First-principles data

TaAgGa (P4/nmm), on the lattice of VAgGa; r2SCAN; DOS near E_F (about ±0.2 eV): 0.505 states/eV per atom; direction-averaged Drude plasma frequency: 4.589 eV; unscreened plasma energy in the basal plane: 5.359 eV; c-axis Drude plasma frequency: 2.397 eV; ρ_0λ averaged over transport directions: 12.79 10⁻¹⁶ Ω m²; ρλ perpendicular to the c-axis: 9.559 10⁻¹⁶ Ω m²
WNb4 (C2/m); HSE06; average volume per atom: 17.3 Å^3/atom
SrCuSeF (P4/nmm), -1% uniaxial strain along [110]; PET-OMAD-S (machine-learned potential) (remark: without LO-TO splitting); highest phonon wavenumber at q = 0 (without LO–TO splitting): 302 1/cm
cobalt phosphosulfide (Pmn21, no. 31), uniaxially strained by +1% along [100]; HSE06; largest P–ligand distance in the first coordination shell: 2.236 Å; mean ε_trans: -0.195 %
Zr2Cr3Ir (R-3m, no. 166); r2SCAN; average volume per atom: 15.3 Å^3/atom
Ca4PbTe5 (I4/mmm); AM05 (remark: doubtful: it includes the strain energy of another functional's geometry); formation energy from the elements: -1.36 eV per atom
K2CaCdBiSb (I212121, no. 24); LDA; average volume per atom: 32.8 Å^3/atom
CdZn2S2Se (Imm2); PBEsol; lowest zone-center optical phonon frequency (negative if imaginary): 52.80 1/cm; orientation-averaged phonon thermal conductivity at 300 K: 8.847 W/mK; lattice thermal conductivity (κ_xx + κ_yy + κ_zz)/3 at 300 K with one isotope per element: 9.171 W/mK
BaHfAs2O8 (C2/m, no. 12); PBEsol (remark: without LO-TO splitting); highest phonon wavenumber at q = 0 (without LO–TO splitting): 939 1/cm
alpha-quartz germania, +3% (0001) biaxial strain, out-of-plane dimension fixed; PBEsol (remark: without LO-TO splitting); highest phonon wavenumber at q = 0 (without LO–TO splitting): 908 1/cm [experiment: unstrained GeO2 (P3121): highest zone-centre phonon = 960 cm⁻¹ (Raman)]
Y2PtAg (Amm2, no. 38); PET-OMAD-S (machine-learned potential) (remark: without LO-TO splitting); highest phonon wavenumber at q = 0 (without LO–TO splitting): 182 1/cm
ordered Sc0.5Al0.5N (P-4m2, no. 115), external pressure of 6 GPa; PET-MAD-S 1.6 (machine-learned potential); average volume per atom: 12.0 Å^3/atom
Rb2LiIrI4Br2 (C2/m, no. 12); LDA; electron band mass: 0.91 m0
MoCo2 (Immm, no. 71); PBEsol+DMFT; theoretical band gap E_g: 0.00 eV
Cs2CaMgI2Br4 (I4/mmm, no. 139); PBEsol; formation energy from the elements: -1.83 eV per atom
ordered Ba0.5Sr0.5Ga2 (P6/mmm, no. 191); r2SCAN; formation energy from the elements: -0.59 eV per atom
Nb (Im-3m), +0.75% uniaxial strain along [001]; HSE03+SOC; theoretical band gap E_g: 0.00 eV [experiment: unstrained Nb (Im-3m): band gap = 0 eV (a metal, no gap)]
YPdAg4 (R3m, no. 160); PBEsol; formation energy from the elements: -0.30 eV per atom
KSnH (P21/m, no. 11); HSE06; cell parameter a: 5.502 Å; length of lattice vector b: 4.616 Å; unit-cell parameter c: 7.158 Å; density: 3.138 g cm⁻³; ⟨d_NN⟩: 2.113 Å; cell angle beta (conventional cell): 112.4 °
NaKTl2Br4 (Cmmm, no. 65); HSE06; theoretical band gap E_g: 2.98 eV
TiMo3 (Fm-3m, no. 225); PET-OMAD-S (machine-learned potential); bulk modulus B: 215 GPa
Rh5Ni (P4/mmm, no. 123), +2% [001] uniaxial strain, lateral dimensions fixed; HSE06; DOS near E_F (about ±0.2 eV): 0.861 states/eV per atom; E_strain: 6.589 meV per atom; uniaxial stress σ (positive in tension): 7.730 GPa
zinc tantalate (C2/m, no. 12); r2SCAN+D3(BJ); formation energy from the elements: -2.72 eV per atom
Ca2In2S5 (P-3m1, no. 164), +1.6% (0001) biaxial strain, out-of-plane dimension fixed; r2SCAN+D3(BJ); E_strain: 4.596 meV per atom; mean biaxial stress (tension positive): 1.790 GPa
SrHgIn2Ge (I4mm, no. 107), (110) biaxial strain, ε = -0.8%; PET-MAD-S 1.6 (machine-learned potential); average volume per atom: 26.0 Å^3/atom
Br2ICl (C2/m), +3% biaxial strain in the (001) plane, other dimensions held; HSE06+D3; lowest zone-center optical phonon frequency (negative if imaginary): -89.17 1/cm
Sc2SnSeS3 (Cm, no. 8); r2SCAN; electron band mass: 0.45 m0
NbSbS (Immm); HSE06; formation energy from the elements: -0.44 eV per atom
ordered Al0.5Ga0.5 (P-6m2, no. 187); vdW-DF3-opt1 (remark: doubtful); average v_F: 14.52 10⁵ m/s
Ga2Al3As5 (Cm); GFN1-xTB (tight binding); modulus of rigidity (Hill average): 28.89 GPa; Hill-averaged Young's modulus: 75.06 GPa; ν_VRH: 0.299; Vickers hardness (empirical model): 4.362 GPa; speed of sound (longitudinal, polycrystalline): 4.802 km s⁻¹; transverse wave speed c_T in a polycrystalline solid: 2.570 km s⁻¹
Au2InZn3 (P-4m2, no. 115); r2SCAN; formation energy from the elements: -0.18 eV per atom
Lu2TaNbSe8 (C2, no. 5); PBEsol; average volume per atom: 23.2 Å^3/atom